Calculations on MgCa₂C₃P₂ in P3̄m1 with r2SCAN meta-GGA yield a magnetization M of 0.00 μ_B/atom.

Calculations on Mo₃HgS₆ in P6₃22 with HSE06 hybrid DFT yield a calculated lowest direct bandgap of 1.26 eV.

Calculations on Sc₂SiBSe in P6̄m2 (spin-orbit: if heavy) with phonons alone in r2SCAN, at 300 K yield a ρph(300 K) from r2SCAN with any SOC correction of 19.79 μΩ cm and an electron MFP at 300 K (r²SCAN, incl. SOC correction if any) of 9.0 nm.

Calculations on Mg2NiO3 in C2/m with r2SCAN+U yield a largest atom-resolved magnetic moment of 1.69 μ_B, a net magnetization of 0.00 T and a FM stabilisation energy against the most favourable competing order of -2 meV per magnetic atom.

Calculations on Sc₂Tb₂BaLi₂Te₆ in R3̄m with r2SCAN meta-GGA yield a crystallographic density Dx of 5.98 g/cm^3, a formation energy ΔEcp relative to the most competing phases of 64 meV per atom and an electronic DOS g(EF) of 0.36 per eV per atom.

Calculations on sodium ferrate(VI) in Cmcm with PBEsol+U yield an ion-clamped dielectric constant of 3.46, a lowest optical phonon frequency of -40 1/cm and a highest zone-centre vibrational frequency including the LO shift of 916 1/cm.

Calculations on Na2MgMnF6 in R3 with r2SCAN+U yield a shear modulus of elasticity of 33 GPa and a Young's modulus of 87 GPa.

Calculations on CdBi2 in P21/c with r2SCAN, intrinsic part, bands filled at 300 K yield a spin Hall conductivity σSH from the r2SCAN meta-GGA of 664 ħ/e S/cm and a SHC for spin along the spin-current direction (r2SCAN) of 205 ħ/e S/cm.

Calculations on MgSi in P2₁/m with r2SCAN meta-GGA yield a magnetization M of 0.00 μ_B/atom.

With r2SCAN meta-GGA, we obtain for ScGe₃ in Cmcm an average volume per atom of 18.5 Å³ per atom.

Calculations on Be3P2Se2 in I41/amd with HSE06 hybrid DFT yield a calculated Eg of 0.95 eV.

With r2SCAN meta-GGA, we obtain for Zn2PdO3 in P-4m2 a ΔEf of -1.26 eV atom⁻¹.

With DFT (PBEsol), we obtain for GaCoRe₂Ge₄ in Pnn2 a ΔEf of -0.12 eV atom⁻¹.

With r2SCAN meta-GGA, we obtain for cerium(III) nitride in P6₃mc a bulk modulus B of 78 GPa. In the lab, CeN (Fm-3m) shows a bulk modulus of 135.2 GPa (powder, angle-dispersive synchrotron XRD in diamond anvil cell).

With Boltzmann equation in r2SCAN, we obtain for LaN in I4mm (temperature: 300) a κl,avg (300 K, phonon BTE, r2SCAN) of 6.68 W m⁻¹ K⁻¹, a lowest principal lattice thermal conductivity at 300 K from the phonon Boltzmann equation with r2SCAN force constants of 6.00 W m⁻¹ K⁻¹, a ratio of κL in the most conductive direction to that in the least conductive at 300 K (Boltzmann transport, r²SCAN) of 1.17, a r2SCAN Boltzmann-equation mean phonon linewidth relative to frequency at 300 K of 4.90 % and a r2SCAN BTE coherent share of κ_lat at 300 K of 3.00 %.

With r2SCAN meta-GGA, we obtain for the (112) facet of ZnMgBr₄ in I4₁cd a surface energy σ of 0.18 J m-2.

Calculations on NiBaRa₂O₄ in P4/nmm with r2SCAN+U yield a largest atom-resolved magnetic moment of 1.63 μ_B, a net magnetization of 0.00 T and a FM stabilisation energy against the most favourable competing order of -10 meV per magnetic atom.

Calculations on Ti₂MgBi₂PbO₉ in Cm with MPB, on r2SCAN with the gap of HSE06 yield a minimum pitch between two waveguides at 450 nm of 571 nm.

Calculations on In3GaSb4 in I-42m with HSE06+D3 yield a ΔEf of -0.13 eV atom⁻¹.

With r2SCAN meta-GGA, we obtain for ZrBiSrCs₃Te₃ in P2₁/c an average volume per atom of 49.1 Å³ per atom.

Calculations on GaMg₂AgSe₄ in Pmn2₁ with HSE06+D3 yield a ΔEf of -0.96 eV atom⁻¹.

With r2SCAN meta-GGA, we obtain for InMgLa₆ in P4/mmm a shear modulus of elasticity of 16 GPa and a Young's modulus of 42 GPa.

Calculations on the (0001) facet of GaNiLi in P3̄m1 (no spin) with r2SCAN meta-GGA yield a surface energy σ of 1.05 J m-2.

With HSE06 hybrid DFT, we obtain for Cs₃As₄OCl₆F₇ in P1 a ΔEf of -1.84 eV atom⁻¹.